DFT results

compound	symmetry	system	expt.	functional	remark	result
CaPbSeO6	P312	-	-	r2SCAN+rVV10	-	electron band mass 0.40 m0
Ti2Ni3	C2/m	with the lattice vectors of Ti2Au3	-	HSEsol	-	DOS near EF (about ±0.2 eV) 0.477 states/eV per atom
CsAcTe2	P6_3/mmc	-	-	r2SCAN+D4+SOC	-	directional harmonic mean hole mass ⟨1/mh*⟩⁻¹ 0.663 m0
Sc4Y3N7	R3m	-	-	HSE	-	theoretical direct band gap 1.712 eV
strontium monoxide	P6_3/mmc	with the lattice vectors of BaO	unstrained SrO (Fm-3m): band gap 5.8 eV	r²SCAN	-	theoretical band gap Eg 2.6 eV
YSc3C2Te2	P3m1	-	-	r²SCAN	-	basal-plane ρe-ph at 300 K 44.67 μΩ·cm; electron-phonon coupling parameter 0.242; electronic mean free path ℓ at 300 K 7.907 nm
Sr2Ga2O5	C2/m	-	-	GGA-PBEsol	-	formation energy -2.3 eV/atom
Ga2AlAsSb2	I-4m2	-	-	DFT-LDA	-	lowest optical phonon frequency at Γ (imaginary shown as negative) 60.08 cm⁻¹
La2Fe2Al2C	C2/m	+0.8% equibiaxial strain in (001)	-	r²SCAN	-	first-shell Al bond distance (max.) 2.403 Å; out-of-plane strain ε⊥ for the (001) orientation -0.425 %
HfZrZnIn	P4mm	with the lattice vectors of HfTiZnIn	-	SCAN	-	DOS near EF (about ±0.2 eV) 0.745 states/eV per atom; avg. Fermi velocity vF 3.227 10⁵ m/s
Al3BNP3	Cm	at a pressure of 4 GPa	-	GGA-PBEsol	-	lowest optical phonon frequency at Γ (imaginary shown as negative) 86.12 cm⁻¹
ilmenite-type manganese metastannate	R-3	-	volume 12.02 Å³/atom (diffraction)	SevenNet-l3i5 (machine-learned potential)	not the ground state	mean atomic volume 13 Å^3/atom
CaCo2SiSn	I4mm	-	-	GGA-PBEsol	-	bulk modulus K 100 GPa
ordered GeS0.25Se0.25Te0.5	R3m	at a pressure of 3 GPa	-	GGA-PBEsol	-	mean atomic volume 22 Å^3/atom
Hg3NI3	Pm	-	-	AM05	doubtful: the gap is so narrow that the bands may be crossed or inverted	theoretical band gap Eg 0.1 eV
Ca3BAsO3	P6_3/mmc	-	-	r²SCAN	-	mean atomic volume 17 Å^3/atom
Ge2Si	P3m1	-2.25% biaxial strain parallel to (0001), zero out-of-plane strain	-	GGA-PBEsol	-	elastic strain energy 14.48 meV atom⁻¹; average in-plane stress (tensile positive) -4.972 GPa
AgLaCuGa2	I-4m2	-	-	AM05	-	formation energy -0.4 eV/atom
Mg2Cd3ZnSe6	P-4m2	-	-	DD-r2SCANH	-	theoretical direct band gap 2.756 eV
Rh3CuAl4	P4/mmm	-	-	HSE	without LO-TO splitting	highest phonon wavenumber at q = 0 (without LO–TO splitting) 412 cm⁻¹
B2NP	R3m	-	-	PET-OMat-S (machine-learned potential)	-	mean atomic volume 9 Å^3/atom
BeCd2ZnSe4	R3m	-	-	PET-MAD-S 1.6 (machine-learned potential)	-	Voigt–Reuss–Hill shear modulus 21.54 GPa; Hill-averaged Young's modulus 57.15 GPa; elastic stiffness coefficient c11 81.37 GPa; elastic stiffness coefficient c12 37.72 GPa; elastic stiffness coefficient c13 35.93 GPa; elastic stiffness coefficient c33 117.4 GPa
MoNi2Ga	P4/mmm	-	-	GGA-PBEsol	-	electrical resistivity at 300 K 17 μΩ·cm
VZn3	Cmcm	-	-	r2SCAN+D3(BJ)-ATM	-	magnetic moment per atom 0.3 μ_B/atom